Calculations on Cu2Ti3O (#213) with AM05 yield a DOS near E_F (about ±0.4 eV) of 0.952 states/eV per atom. With HSE12s, we obtain for an In_Pd (q = 0) center in AlInAg2Pd2Zr2 (#115) (32-atom cell) a DOS near E_F (about ±0.4 eV) of 0.264 states/eV per atom. With LAK, we obtain for ScLaO3 (#148) a V/N of 15 A^3/atom. As measured, ScLaO3 (Pnma) has a volume of 13.31 Å³/atom (diffraction). Calculations on the (110) face of In2TaTi (#123) (8.3 Å film) with PBEsol yield a DOS near E_F (about ±0.2 eV) of 0.868 states/eV per atom.